Te (P3121), +2.4% uniaxial strain along [0001] / HSE06 / atomic volume 36 Å3/atom; vs expt.: unstrained Te (P3221): volume = 33.77 Å³/atom (diffraction)
C$_{6}$H$_{3}$F$_{3}$ (C2/c), at a pressure of 3 GPa / r2SCAN+D3(BJ)-ATM (remark: doubtful) / directionally averaged hole effective mass (harmonic mean) 5.512 m_e
Ga$_{4}$CuIr$_{3}$La$_{2}$ (P$\bar{4}$m2), -2% biaxial strain parallel to (110) / HSE06 (remark: doubtful) / strain energy E$_{s}$ 1.231 meV per atom
B$_{8}$P$_{6}$SbAs (Amm2), -2.4% [001] uniaxial strain / GFN1-xTB (tight binding) / CBM effective mass 0.50 m_e
HfTa2SiC4 (P3m1) / r2SCAN-L / E$_{f}$ -0.1 eV atom⁻¹
La2FeIr4Ge3 (P-4m2) / HSE06 (remark: not the ground state) / net magnetization 0.3 μ_B/atom
Pt$_{3}$Nb (Pm$\bar{3}$m) / optB88-vdW / DOS near E$_{F}$ (about ±0.2 eV) 1.396 states/eV per atom / average electron speed at the Fermi level 2.449 10⁵ m/s / Hill shear modulus 78.24 GPa / VRH-averaged elastic modulus E 212.7 GPa / C11 342.4 GPa / C12 206.2 GPa
cubic NbCaO$_{3}$ / HSE06 (remark: without LO-TO splitting) / ω$_{max}$(Γ) 659 cm⁻¹
In$_{3}$Ag$_{4}$Y$_{2}$ (P$\bar{3}$m1) / PBEsol / E$_{f}$ -0.3 eV atom⁻¹
SbAuF$_{6}$ (R$\bar{3}$) / HSE06 / computed minimum direct band gap 1.897 eV
BaGeBr6 (Fm-3m) / PBEsol / computed electronic band gap 0.7 eV
PdPbI6 (R-3m), +1.5% biaxial strain in the (0001) plane / r2SCAN / strain energy E$_{s}$ 0.947 meV per atom / mean in-plane normal stress in the tension-positive convention 0.218 GPa
Fe$_{6}$CoCr (I4/mmm) / PET-OMat-S (machine-learned potential) / atomic volume 11 Å3/atom
W$_{3}$MoTe$_{8}$ (Cc) / HSE06+D3(BJ) (remark: doubtful: it includes the strain energy of another functional's geometry) / energy relative to the Pm ordering -0.104 meV per atom
V$_{2}$MnS$_{6}$ (C2/m) / optB88-vdW (remark: doubtful: it includes the strain energy of another functional's geometry) / E$_{f}$ -1.1 eV atom⁻¹
ReNbS$_{4}$ (R3m) / PBEsol+DMFT / maximum dynamically screened moment of a d shell in the paramagnetic state 0.197 μ_B / maximum short-time (τ = 0) d-shell moment 1.692 μ_B / quasiparticle mass renormalization 1.069
Co$_{3}$Mo (P$\bar{6}$m2) / MVS / net magnetization 1.2 μ_B/atom
NiCrHf$_{2}$ (P4/mmm), cell parameters taken from Hf$_{2}$CrPt / SevenNet-0 (machine-learned potential) (remark: doubtful: it relaxed to a cell whose proportions differ from the given one's by over 8%) / bulk modulus 119 GPa
PdLa$_{2}$As$_{2}$ (P6$_{3}$/mmc) / HSE06 (remark: doubtful: it includes the strain energy of another functional's geometry) / E$_{f}$ -1.6 eV atom⁻¹
TiTlSe$_{2}$ (C2/c) / r2SCAN / computed electronic band gap 0.7 eV
Mn2ReAl5 (Amm2) / PBEsol / DOS near E$_{F}$ (about ±0.4 eV) 0.565 states/eV per atom / spin polarization near E$_{F}$ -6.67 % / largest on-site spin moment 2.443 μ_B
SnTiTeS$_{3}$, 2D sheet, cell parameters taken from ZrSnTeS$_{3}$ / LDA / DOS near E$_{F}$ (about ±0.2 eV) 0.238 states/eV per atom
PtCrTi$_{2}$ (Ama2) / MACE-MPA-0 (machine-learned potential) (remark: not the ground state) / bulk modulus 162 GPa
AlFeHf$_{2}$ (P4/mmm), spin-parallel state / PBEsol+SOC / DOS near E$_{F}$ (about ±0.4 eV) 0.659 states/eV per atom / largest on-site spin moment 1.154 μ_B / magnitude of the largest atomic orbital magnetic moment 0.038 μ_B
Be$_{2}$Si$_{2}$SbAs$_{3}$ (C2) / SevenNet-l3i5 (machine-learned potential) / Hill shear modulus 32.84 GPa / VRH-averaged elastic modulus E 85.01 GPa / ν (Hill average) 0.294 / longitudinal sound velocity v$_{l}$ (polycrystalline) 5.155 km s⁻¹ / transverse sound velocity v$_{t}$ of the polycrystalline aggregate 2.783 km s⁻¹ / Θ$_{D}$ (elastic) 337.4 K
Ga$_{2}$NdSb (P4/mmm) / PBEsol / atomic volume 22 Å3/atom
Hf2ZnAl (Pmmm) / r2SCAN+D3(BJ)-ATM+SOC / atomic volume 18 Å3/atom
tantalum pentoxide (Pbam) / PET-OMAD-S+D3(BJ) (machine-learned potential) (remark: doubtful: it relaxed to a cell whose proportions differ from the given one's by over 8%) / atomic volume 17 Å3/atom; vs expt.: Ta2O5 (Pmmm): volume = 12.73 Å³/atom (diffraction)
Mn$_{5}$V$_{4}$ (I4/mmm) / r2SCAN / DOS near E$_{F}$ (about ±0.2 eV) 0.853 states/eV per atom
CoNi2 (C2/m), -3% uniaxial strain along [010] / r2SCAN / computed electronic band gap 0.0 eV
Mg6O5Se (C2/m) / PBEsol / CBM effective mass 0.28 m_e
Na3ClBr2 (P-3m1) / LDA (remark: doubtful: it includes the strain energy of another functional's geometry) / E$_{f}$ -1.8 eV atom⁻¹